DFT results

CrAlSe3 [Cmc21] by HISS → calculated widest gap in the density of states around EF 1.481 eV, calculated occupied-unoccupied gap 1.481 eV, largest on-site spin moment 3.192 μ_B
zinc-blende SnC [F-43m], neutral C-on-Sn antisite, 32-atom cell by HSE06@PBE → calculated widest gap in the density of states around EF 1.050 eV, calculated occupied-unoccupied gap 1.050 eV
rhombohedral Cd3 Mg2 S4 Se1 [No. 160] by SCAN+rVV10 → calculated widest gap in the density of states around EF 1.544 eV, calculated occupied-unoccupied gap 1.544 eV
Re1 Se1 Te1, sulfur substituting for selenium (site 1 of 2) in a sheet, 1 of 12 replaced by HISS+SOC → calculated widest gap in the density of states around EF 1.749 eV, calculated occupied-unoccupied gap 1.749 eV
Pb3O4 [P42/mbc] by PBEsol → calculated widest gap in the density of states around EF 1.150 eV, calculated occupied-unoccupied gap 1.150 eV [experimental value: band gap = 2.25 eV (red lead)]
orthorhombic In2 Mn1 O8 Te1 [No. 65], lead substituting for indium, 1 of 4 replaced by HISS (remark: doubtful) → calculated widest gap in the density of states around EF 1.094 eV
trigonal Al5 As5 Ga1 Sb1 [No. 156], tellurium substituting for antimony, 1 of 4 replaced by TASK → calculated widest gap in the density of states around EF 1.375 eV, calculated occupied-unoccupied gap 0.000 eV
rhombohedral Be1 Te1 [No. 166] by HSE06+D3(BJ) → calculated widest gap in the density of states around EF 2.520 eV, calculated occupied-unoccupied gap 2.520 eV [experimental value: Be1 Te1 (zinc blende, F-43m): band gap = 2.8 eV (300 K, indirect, optical reflection)]
Pb2ZrTiO6 [R3m], Ga substituting for Ti, 1 in 4 by PBEsol → calculated widest gap in the density of states around EF 2.681 eV, calculated occupied-unoccupied gap 0.000 eV
monoclinic B3 Ca4 La1 O10 [No. 8], sulfur substituting for oxygen (site 2 of 6), 1 of 20 replaced by HSE06 → calculated widest gap in the density of states around EF 5.724 eV, calculated occupied-unoccupied gap 5.724 eV
Sc2In3AlN6 [P31m], Si substituting for N (next to 3 In and 1 Sc), 1 in 18 by HSE06 → calculated widest gap in the density of states around EF 0.732 eV, calculated occupied-unoccupied gap 0.000 eV, total spin magnetic moment of the cell 1 μ_B, largest on-site spin moment 0.187 μ_B
trigonal Cr1 O8 Rb1 S2 [No. 147] by LDA+U → calculated widest gap in the density of states around EF 2.769 eV, calculated occupied-unoccupied gap 2.769 eV
tetragonal Ga2 Te5 [No. 87], lead substituting for tellurium (4-fold site), 1 of 20 replaced by r²SCAN+rVV10 → calculated widest gap in the density of states around EF 1.056 eV, calculated occupied-unoccupied gap 1.056 eV [experimental value: Ga2 Te5 (I4/m): smallest direct gap = 1.36 eV (film, optical absorption corrected for scattering)]
rhombohedral Bi1 I6 Na1 Tl2 [No. 146], lead substituting for thallium (site 1 of 2), 25% Pb doping by GW (G0W0 from r²SCAN) → calculated widest gap in the density of states around EF 1.637 eV, calculated occupied-unoccupied gap 1.428 eV
monoclinic Cd1 Cu2 S3 Se1 Sn1 [No. 8], neutral sulfur vacancy (site 1 of 2), 32-atom supercell by HSE06 → calculated widest gap in the density of states around EF 1.220 eV, calculated occupied-unoccupied gap 1.220 eV
monoclinic Pb1 Rb2 S4 Th1 [No. 10], neutral antisite lead on the thorium sublattice, 32-atom supercell by HSE06 (remark: doubtful: the k-mesh, or the interpolation on it, may be too coarse) → calculated widest gap in the density of states around EF 2.602 eV, calculated occupied-unoccupied gap 0.000 eV
monoclinic Ba1 Br2 H2 O7 [No. 15] by PBE0 → calculated widest gap in the density of states around EF 6.792 eV, calculated occupied-unoccupied gap 6.792 eV
6H hexagonal perovskite Ba3SrTa2O9, neutral antisite strontium on the barium sublattice (12-fold site), 30-atom supercell by r2SCAN → calculated widest gap in the density of states around EF 4.548 eV, calculated occupied-unoccupied gap 4.548 eV
monoclinic Se5 Sn1 [No. 12], silicon substituting for tin, 1 of 6 replaced by HISS → calculated widest gap in the density of states around EF 1.029 eV, calculated occupied-unoccupied gap 1.029 eV
rhombohedral Au1 Bi2 K2 Rb3 [No. 166], neutral antisite rubidium on the gold sublattice, 32-atom supercell by evGW0@r²SCAN → calculated widest gap in the density of states around EF 0.789 eV, calculated occupied-unoccupied gap 0.789 eV
Rb2MnCl4 [I4/mmm] by RS-DDH → calculated widest gap in the density of states around EF 6.606 eV, calculated occupied-unoccupied gap 6.606 eV, largest on-site spin moment 4.607 μ_B [experimental value: ordered moment = 4.4 μB (tetragonal, for Mn, 4.2 K)]
VOF [P41212], neutral V vacancy, 24-atom cell by revPBE0 → calculated widest gap in the density of states around EF 2.469 eV, calculated occupied-unoccupied gap 2.469 eV, total spin magnetic moment of the cell 11 μ_B, largest on-site spin moment 1.632 μ_B
anti-K2NiF4-type Ca4Bi2O, antimony substituting for bismuth, 1 of 10 replaced by B1WC → calculated widest gap in the density of states around EF 1.655 eV, calculated occupied-unoccupied gap 1.655 eV
trigonal Al5 As1 Ga1 P5 [No. 156], germanium substituting for aluminum (site 4 of 5), 1 of 20 replaced by HSE06 (remark: doubtful) → calculated widest gap in the density of states around EF 1.104 eV, total spin magnetic moment of the cell 0.500 μ_B, largest on-site spin moment 0.008 μ_B